Simulation summary

Formula & Space group & System & Functional & Remark & Result & expt. \\
\hline
orthorhombic PbZnY & Imma, #74 & - & DFT (r2SCAN) & - & average DOS within approximately ±0.2 eV of the Fermi level 0.642 states/eV per atom & - \\
L12 Ni3Pt & Pm-3m & - & DFT-PBE & - & average DOS within approximately ±0.2 eV of the Fermi level 1.599 states/eV per atom; spin polarization ratio near the Fermi energy -64.04 %; maximum local spin moment 0.688 μB & - \\
hexagonal Al6CuNi & P-6m2, #187 & - & DFT-PBE & - & average DOS within approximately ±0.2 eV of the Fermi level 0.501 states/eV per atom & - \\
hexagonal NbPBr & P-6m2, #187 & - & DFT (r2SCAN) & doubtful & average DOS within approximately ±0.2 eV of the Fermi level 0.394 states/eV per atom & - \\
tetragonal PdIr2 & I4/mmm, #139 & biaxial ε∥ = +1.6%, (001) plane & PBE+SOC & - & average DOS within approximately ±0.2 eV of the Fermi level 1.213 states/eV per atom; mean Fermi velocity ⟨vF⟩ 3.858 10⁵ m/s & - \\
orthorhombic Ni3CoB2 & Fmm2, #42 & +2% uniaxial strain parallel to [001] & DFT-PBEsol & - & average DOS within approximately ±0.2 eV of the Fermi level 0.759 states/eV per atom; spin polarization ratio near the Fermi energy -15.00 %; maximum local spin moment 0.491 μB; strain energy 3.869 meV/atom; uniaxial stress σ (positive in tension) 7.022 GPa & - \\
rock-salt TiN & Fm-3m & - & LAK & - & average DOS within approximately ±0.2 eV of the Fermi level 0.419 states/eV per atom; mean Fermi velocity ⟨vF⟩ 7.191 10⁵ m/s; VRH shear modulus G 187.4 GPa; E_VRH 458.5 GPa; second-order elastic constant C11 580.9 GPa; second-order elastic constant C12 123.9 GPa & shear modulus = 192 GPa (cubic), Young's modulus = 440 GPa, C11 = 625 GPa (cubic), C12 = 165 GPa (cubic) \\
orthorhombic HfWO4 & Cmmm, #65 & same cell size and shape as WTiO4 & PW91 & - & average DOS within approximately ±0.2 eV of the Fermi level 0.569 states/eV per atom & - \\
WMoRu6 & P-6m2 & +2% uniaxial strain along [0001] & RPBE & - & average DOS within approximately ±0.2 eV of the Fermi level 1.074 states/eV per atom & - \\
TiVMnFe & P4mm & - & DFT-PBEsol & doubtful & average DOS within approximately ±0.2 eV of the Fermi level 0.293 states/eV per atom & - \\
hexagonal dicobalt silicide (Co2Si) & P63/mmc, #194 & - & DFT (r2SCAN) & - & average DOS within approximately ±0.2 eV of the Fermi level 0.750 states/eV per atom & - \\
Ga2AlNAs2 & P3m1 & - & PBEsol+D3(BJ) & - & average DOS within approximately ±0.2 eV of the Fermi level 0.106 states/eV per atom & - \\
hexagonal FeCu & P-6m2, #187 & biaxial ε∥ = -1%, (10-10) plane & DFT-PBE & - & average DOS within approximately ±0.2 eV of the Fermi level 0.764 states/eV per atom; mean Fermi velocity ⟨vF⟩ 3.790 10⁵ m/s; spin polarization ratio near the Fermi energy -44.62 %; maximum local spin moment 2.441 μB; strain energy 1.031 meV/atom; average in-plane stress (tensile positive) -1.443 GPa & unstrained Fe0.5Cu0.5 (alloy, Fm-3m): ordered moment = 2.35 μB (for Fe, low-temperature saturation magnetization) \\
cubic ZnSc3 & Pm-3m, #221 & - & DFT-PBEsol & - & average DOS within approximately ±0.2 eV of the Fermi level 1.371 states/eV per atom; mean Fermi velocity ⟨vF⟩ 1.809 10⁵ m/s; VRH shear modulus G 37.73 GPa; E_VRH 94.67 GPa; second-order elastic constant C11 104.4 GPa; second-order elastic constant C12 44.17 GPa & - \\
hexagonal Ni6As2P & P-6, #174 & biaxial ε∥ = +1.5%, (0001) plane & DFT-PBEsol & doubtful: the k-mesh, or the interpolation on it, may be too coarse & average DOS within approximately ±0.2 eV of the Fermi level 0.655 states/eV per atom & - \\
WNbS2Se2 & - & nanosheet & DFT (LDA) & - & average DOS within approximately ±0.2 eV of the Fermi level 0.539 states/eV per atom & - \\